In (I4/mmm)
functional: revPBE
average volume per atom: 28.4 Å³/atom
expt.: volume = 26.14 Å³/atom (diffraction)

dimolybdenum nitride (Mo2N) (I41/amd)
functional: HSE06+D3
average volume per atom: 11.4 Å³/atom
expt.: volume = 11.76 Å³/atom (diffraction)

srebrodolskite (dicalcium ferrite)
functional: PBE0
average volume per atom: 12.4 Å³/atom
expt.: volume = 12.40 Å³/atom (diffraction)

Na2Te (Fm-3m)
functional: B3LYP
average volume per atom: 33.1 Å³/atom
expt.: volume = 32.60 Å³/atom (diffraction)

silver pyrovanadate (Ag4V2O7) (Pbca)
functional: r2SCAN0
average volume per atom: 13.7 Å³/atom

HgCdSBr (Cmmm)
functional: revTPSS
average volume per atom: 27.4 Å³/atom

CaZnOS (P63mc)
functional: BLYP
average volume per atom: 18.5 Å³/atom

rhombohedral bismuth iodide
functional: optB86b-vdW
average volume per atom: 42.7 Å³/atom
expt.: volume = 42.23 Å³/atom (diffraction)

tin tetrafluoride (SnF4) (I4/mmm)
functional: DFT (PBE)
average volume per atom: 15.3 Å³/atom
expt.: volume = 13.01 Å³/atom (diffraction)

C15 ScIr2
functional: DFT (r2SCAN)
average volume per atom: 16.6 Å³/atom
expt.: volume = 16.53 Å³/atom (diffraction)

olivine-type beryllium aluminum oxide
functional: DFT (PBE)
average volume per atom: 8.4 Å³/atom
expt.: volume = 8.16 Å³/atom (diffraction)

RuSe2 (Pa-3)
functional: OFR2
average volume per atom: 17.4 Å³/atom
expt.: volume = 17.41 Å³/atom (diffraction)

rhombohedral antimony triiodide (R-3)
functional: hybrid DFT (HSE06)
average volume per atom: 50.8 Å³/atom
expt.: volume = 42.20 Å³/atom (diffraction)

rock-salt EuTe (Fm-3m)
functional: HSE06+D3
average volume per atom: 34.0 Å³/atom
expt.: volume = 35.68 Å³/atom (diffraction)

rock-salt strontium selenide
functional: DFT (r2SCAN)
average volume per atom: 30.9 Å³/atom
expt.: volume = 30.23 Å³/atom (diffraction)

cementite (iron carbide)
functional: B3LYP
average volume per atom: 10.4 Å³/atom
expt.: volume = 9.66 Å³/atom (40 K, diffraction)

iridium triantimonide (IrSb3) (Im-3)
functional: r2SCANh
average volume per atom: 25.1 Å³/atom
expt.: volume = 24.76 Å³/atom (diffraction)

C15 YIr2 (Fd-3m)
functional: BLYP
average volume per atom: 19.0 Å³/atom
expt.: volume = 17.75 Å³/atom (diffraction)

cubic niobium stannide
functional: vdW-DF-cx
average volume per atom: 18.2 Å³/atom
expt.: volume = 18.33 Å³/atom (diffraction)

UB4 (P4/mbm)
functional: LAK
average volume per atom: 10.3 Å³/atom
expt.: volume = 9.96 Å³/atom (diffraction)

HgCl2 (Pnma)
functional: MACE-MPA-0 (a learned potential that was trained on PBE), at its own relaxed structure and not DFT's
average volume per atom: 33.7 Å³/atom
expt.: volume = 27.37 Å³/atom (diffraction)

RbC8 (Fddd)
functional: DFT (r2SCAN)
average volume per atom: 13.3 Å³/atom

CsCl-type RuGa
functional: revPBE
average volume per atom: 14.1 Å³/atom
expt.: volume = 13.64 Å³/atom (diffraction)

terbium indate (TbInO3) (P63cm)
functional: r2SCAN+D4
average volume per atom: 14.0 Å³/atom
expt.: volume = 14.14 Å³/atom (273 K, diffraction)